formula & space group & case & theory & remark & result & experiment \\
\hline
BaMgBiF & P4/nmm & Ag substituting for Mg, 1 in 8 & DD-r2SCANH & - & theoretical widest gap near the Fermi level 1.366 eV; largest spin moment on one atom 0.099 μB & undoped BaMgBiF (LaOAgS-type (1111) tetragonal, P4/nmm): band gap = 0.9 eV (powder, diffuse reflectance) \\
SrAs & Immm & - & PBE0 & - & theoretical widest gap near the Fermi level 1.152 eV; theoretical gap between filled and empty levels 1.152 eV & - \\
Ca4PAsBr2 & P2/m & neutral Ca vacancy (next to 1 As, 3 Br and 2 P), 32-atom cell & HSE06 & - & theoretical widest gap near the Fermi level 1.452 eV; theoretical gap between filled and empty levels 0.719 eV; net spin moment of the cell 2 μB; largest spin moment on one atom 0.239 μB & - \\
YScIn2N4 & P2_1/m & neutral point defect Y_i, 32-atom supercell & HSE06 & - & theoretical widest gap near the Fermi level 1.228 eV; theoretical gap between filled and empty levels 0.000 eV & - \\
Bi6MoO12 & R-3 & Ge substituting for Bi, 1 in 18 & HSE06 & - & theoretical widest gap near the Fermi level 1.920 eV; theoretical gap between filled and empty levels 1.920 eV; net spin moment of the cell 1 μB; largest spin moment on one atom 0.508 μB & - \\
Ga2Al3N2P3 & P1 & neutral Ga vacancy (next to 3 N and 1 P), 30-atom cell & r2SCAN+rVV10 & doubtful: the moment doesn't fit the electron count, so bands are partly filled on this k-mesh & theoretical widest gap near the Fermi level 0.660 eV; theoretical gap between filled and empty levels 0.000 eV & - \\
Cd6S5Se & P1 & - & HSE06 & - & theoretical widest gap near the Fermi level 1.972 eV; theoretical gap between filled and empty levels 1.972 eV & - \\
InP & - & point defect Ta_In, 1/16 substitution & PBEsol & - & theoretical widest gap near the Fermi level 0.911 eV; theoretical gap between filled and empty levels 0.000 eV & undoped InP (F-43m): band gap = 1.42 eV \\
BaRhSbO6 & P312 & point defect Pt_Rh, 1/6 substitution & HSE06 & - & theoretical widest gap near the Fermi level 1.015 eV; net spin moment of the cell 11 μB; largest spin moment on one atom 1.199 μB & - \\
K2H4CdCr2O10 & P-1 & - & HSE06 & - & theoretical widest gap near the Fermi level 4.311 eV; theoretical gap between filled and empty levels 4.311 eV & - \\
Be3ZnSe4 & P-43m & Bi substituting for Se, 1 in 32 & r2SCAN & - & theoretical widest gap near the Fermi level 1.599 eV; theoretical gap between filled and empty levels 0.571 eV & - \\
RbGaF3 & P1 & neutral point defect Cu_i, 30-atom supercell & PBEsol & - & theoretical widest gap near the Fermi level 1.770 eV; theoretical gap between filled and empty levels 0.378 eV & - \\
CdAl4P4Se & R3m & - & LDA & - & theoretical widest gap near the Fermi level 1.362 eV; theoretical gap between filled and empty levels 1.362 eV & - \\
AgAuS2 & P21/c & Se substituting for S (3-fold site), 6.25% Se & GW (G₀W₀@r2SCAN) & - & theoretical widest gap near the Fermi level 1.287 eV; theoretical gap between filled and empty levels 1.287 eV & - \\
O1-NiO2 & - & point defect Pt_Ni, 1/9 substitution & rVV10 & - & theoretical widest gap near the Fermi level 0.558 eV; theoretical gap between filled and empty levels 0.558 eV & - \\
LiBaBi & P6_3/mmc & point defect Sb_Bi, 1/8 substitution & r2SCAN & - & theoretical widest gap near the Fermi level 0.998 eV; theoretical gap between filled and empty levels 0.998 eV & - \\